Simulation summary

ordered Ge0.25Si0.75 (space group R-3) (+1% [0001] uniaxial strain) was studied in DFT-PBEsol, where its electronic density of states near the Fermi level (within about 0.2 eV) equals 0.128 states/eV per atom, its energy relative to the unstrained structure equals 0.843 meV atom⁻¹ and its uniaxial stress (+ tensile, − compressive) equals 1.483 GPa.
Within DFT-r2SCAN, GaAl2N3 (space group Imm2) is found to have a min. optical phonon freq. at Γ (imag. as negative) of 220.5 cm^-1, an average high-frequency dielectric constant of 4.608 and a directionally averaged long-wavelength refractive index of 2.147. As measured, GaAl2N3 (alloy, P63mc) has a refractive index of 2.176 (film, in the basal plane, prism coupling at 632.8 nm).
RbCsSc2Se4 (space group P-6m2) was studied in DFT-PBEsol (remark: without LO-TO splitting), where its maximum zone-center phonon frequency (no LO-TO splitting) equals 285 cm^-1.
Within DFT (LDA), wurtzite gallium arsenide (space group P6_3mc) ((11-20) in-plane biaxial strain of -3%) is found to have a mean atomic volume of 21.1 Å³ per atom. Measurements on unstrained GaAs (F-43m) find a volume of 22.59 Å³/atom (diffraction).
Pb5C4Ge (space group I-4) was studied in DFT-r2SCAN, where its ρ equals 9.204 g/cc, its ⟨dNN⟩ equals 2.349 Å, its a equals 8.691 Å, its lattice constant c equals 5.525 Å and its average Pb-site bond length (first coordination sphere) equals 2.330 Å.
Sc2CH2 (space group P-3m1) ((0001) biaxial strain, ε∥ = +1%, ε⊥ = 0) was studied in DFT-r2SCAN (remark: without LO-TO splitting), where its maximum zone-center phonon frequency (no LO-TO splitting) equals 1152 cm^-1.
BaMgCd (space group P-6m2) was studied in PET-OMAD-S (machine-learned potential), where its G_Hill equals 9.21 GPa, its VRH Young's modulus equals 24.03 GPa, its C11 equals 47.85 GPa, its C12 equals 20.30 GPa, its C13 equals 17.33 GPa and its C33 equals 16.32 GPa.
Within DFT-r2SCAN, BaTa2O6 (barium metatantalate) (space group P-31m) ((11-20) in-plane biaxial strain of -1.5%) is found to have an a of 5.308 Å, a lattice constant c of 5.596 Å, a ρ of 7.141 g/cc, a ⟨dNN⟩ of 2.061 Å, a shortest bond length from Ta to its first coordination sphere of 1.981 Å and a longest Ta bond length in the first coordination shell of 1.994 Å. Experiment gives unstrained BaTa2O6 (hexagonal, P6/mmm) a density of 7.65 g/cm³ (experimental density).
SrIn2O4 (strontium indate) (space group C2) was studied in DFT-r2SCAN, where its mean atomic volume equals 15.4 Å³ per atom. In the lab, SrIn2O4 (Pnma) shows a volume of 13.10 Å³/atom (diffraction).
NiWF6 (space group R-3) was studied in PBEsol0, where its theoretical energy gap equals 2.70 eV.
Mn4Rh4BiSb3 (space group P-43m) was studied in SevenNet-l3i5 (machine-learned potential), where its polycrystalline transverse sound velocity equals 1.712 km/s and its Debye temperature derived from elastic moduli equals 214.1 K.
Ni2Ge2STe3 (space group R3m) was studied in DFT-PBEsol, where its theoretical energy gap equals 0.00 eV.
Si2Ge3C (space group Imm2) ((001) in-plane biaxial strain of +0.5%) was studied in MACE-MPA-0 (machine-learned potential), where its mean atomic volume equals 17.8 Å³ per atom.
Y3GaN (space group Pm-3m) was studied in DFT-r2SCAN, where its a equals 4.737 Å, its ρ equals 5.476 g/cc, its ⟨dNN⟩ equals 2.565 Å and its average nearest-neighbor distance around Ga (CN = 12) equals 3.349 Å.
ordered Ba0.5Sr0.5Ga2 (space group F-43m) was studied in DFT-PBEsol, where its theoretical energy gap equals 0.00 eV.
Within rVV10, Nb3MoS8 (space group R3m) is found to have a min. optical phonon freq. at Γ (imag. as negative) of 76.82 cm^-1.